Q: What does hybrid DFT (HSE06) give for γ-tellurium(IV) oxide?
A: The electronic permittivity is 4.09, the lowest optical vibration at Γ is 53 cm⁻¹ and the highest vibration at Γ, with the longitudinal shift is 849 cm⁻¹.
As measured, TeO2 (alpha, tetragonal paratellurite, P41212) has an electronic permittivity of 5.38 (single crystal, along c, 300 K, FT-IR reflectance).

Q: What does DFT (r2SCAN) give for BaF2 (P-62m)?
A: The electronic permittivity is 2.47, the lowest optical vibration at Γ is 47 cm⁻¹, the highest vibration at Γ, with the longitudinal shift is 366 cm⁻¹ and the mean frequency of the polar vibrations is 128 cm⁻¹.
When BaF2 (Fm-3m) is measured, the electronic permittivity is 2.16.

Q: What does DFT (r2SCAN) give for Hg$_2$SiTe$_4$ (I$\bar{4}$)?
A: The electronic permittivity is 11.38.

Q: What does DFT (r2SCAN) give for niobium dioxide fluoride (P3m1)?
A: The electronic permittivity is 3.82, the lowest optical vibration is 43 cm⁻¹, the highest vibration at Γ, with the longitudinal shift is 964 cm⁻¹, the largest principal refractive index is 2.23 and the largest principal Born charge of Nb is 9.76 e.

Task: estimate the DFT (r2SCAN) result for Pt$_3$PdHgS$_5$ (C2).
Answer: electronic permittivity 12.44

Task: estimate the hybrid DFT (HSE06) result for Hg$_2$WO$_8$Te$_2$ (C2/c).
Answer: electronic permittivity 3.35, lowest optical vibration at Γ 18 cm⁻¹ and highest vibration at Γ, with the longitudinal shift 981 cm⁻¹

Q: What does DFT (r2SCAN) give for ZnAg$_2$F$_4$ (I4/mmm)?
A: The electronic permittivity is 2.99, the lowest optical vibration is 24 cm⁻¹ and the highest vibration at Γ, with the longitudinal shift is 515 cm⁻¹.

Q: What does DFT (r2SCAN) give for NaInO2 (R-3m)?
A: The electronic permittivity is 3.57, the lowest optical vibration at Γ is 151 cm⁻¹ and the highest vibration at Γ, with the longitudinal shift is 551 cm⁻¹.

Q: What does DFT (r2SCAN) give for lead(II) tellurite (P2$_1$/c)?
A: The electronic permittivity is 4.54, the lowest optical vibration at Γ is 31 cm⁻¹, the highest vibration at Γ, with the longitudinal shift is 745 cm⁻¹ and the least principal static permittivity is 12.23.

Task: estimate the DFT (r2SCAN) result for HfClF$_3$ (P2$_1$/m).
Answer: electronic permittivity 2.75

Q: What does DFT (r2SCAN) give for La$_8$CaBa$_3$Se$_{16}$ (P$\bar{4}$)?
A: The electronic permittivity is 7.51.

Q: What does hybrid DFT (HSE06) give for HgBO2 (C2)?
A: The electronic permittivity is 3.10, the lowest optical vibration at Γ is 50 cm⁻¹ and the highest vibration at Γ, with the longitudinal shift is 1500 cm⁻¹.